Calculated properties

We ran PBE+D3(BJ) on Mo2Se3Te (space group P3m1) ((0001) in-plane biaxial strain of +1.5%) and found that its hole mass (harmonic mean over directions) is 0.985 m_e, its energy relative to the unstrained cell is 5.765 meV/atom and its mean in-plane stress, positive in tension is 2.892 GPa.
We ran PBE on Nb2ZrHfN4 (space group Pmm2) and found that its energy of formation is -1.49 eV/atom.
We ran PBE+D3(BJ) on defect chalcopyrite HgGa2Se4 (space group I-4) (-2% biaxial strain in the (110) plane) and found that its hole mass (harmonic mean over directions) is 0.236 m_e.
We ran PBEsol on trechmannite (AgAsS2) and found that its calculated smallest direct gap is 1.210 eV. Experiment gives AgAsS2 (phase not stated) a smallest direct gap of 2.14 eV (293 K, photoconductivity spectral maximum).
We ran PET-OMat-S (machine-learned potential) on MgLi4GeO4 (space group C2/m) (at 5 GPa) and found that its volume is 9.1 Å³/atom.
When beta-NaFeO2-type magnesium silicon nitride ((010) in-plane biaxial strain of +1%) is calculated with PBE, the lattice constant a is 5.362 Å, the lattice constant b is 6.443 Å, the lattice constant c is 5.077 Å, the density is 3.045 g/cm³, the mean distance to the nearest neighbour is 1.841 Å and the shortest distance from N to its first shell of neighbours is 1.749 Å. In experiments on MgSiN2 (Pna21), a = 5.272, b = 6.473, c = 4.986 Å (300 K, time-of-flight neutron powder diffraction, on the paper's own axes). In experiments on unstrained MgSiN2 (Pna21), the density is 3140 kg/m³ (ceramic, 300 K).
We ran HSE06@PBE on GeSi2O6 (space group C2) ((001) in-plane biaxial strain of +2.4%) and found that its calculated smallest direct gap is 6.604 eV.
We ran LDA on GeSiO4 (space group I-4) ((001) plane strained biaxially by +2.25%, remaining dimensions unchanged) and found that its energy relative to the unstrained cell is 2.218 meV/atom and its mean in-plane stress, positive in tension is 1.063 GPa.
We ran mBJ on ScCu2InO4 (space group P2/m) (+1% biaxial strain in the (001) plane) (remark: doubtful) and found that its hole mass (harmonic mean over directions) is 4.445 m_e.
We ran PBEsol on cubic LaTiO3 (space group Pm-3m) and found that its density of states within about 0.2 eV of the Fermi level is 0.396 states/eV per atom.
We ran PET-OMat-S+D3(BJ) (machine-learned potential) on Al2GaYN4 (space group P3m1) (under uniaxial strain of -3% in the [0001] direction, other dimensions fixed) and found that its energy relative to the unstrained cell is 10.63 meV/atom and its uniaxial stress, positive in tension is -9.104 GPa.
We ran HSE06@PBE on an isolated sheet of InTeI (+1.5% uniaxial strain along the shortest lattice vector) and found that its calculated band gap is 2.69 eV.
When SnGeSeTe (space group R3m) is calculated with r2SCAN, the mean electron mass is 0.23 m_e.
When a sheet of PtSe2 (+0.5% uniaxial strain in its plane, at right angles to a shortest lattice vector) is calculated with PBEsol (remark: doubtful), the hole mass (harmonic mean over directions) is 3.402 m_e.
When Ga3P2Sb (space group P3m1) (in the In3P2Sb lattice) is calculated with r2SCAN, the shear modulus (Hill average) is 28.57 GPa, the Young's modulus (Hill average) is 57.14 GPa, the elastic constant C11 is 56.68 GPa, the elastic constant C12 is 3.66 GPa, the elastic constant C13 is -3.22 GPa and the elastic constant C33 is 63.61 GPa.
We ran r2SCAN on NbVLi2O6 (space group R3) and found that its calculated band gap is 2.87 eV.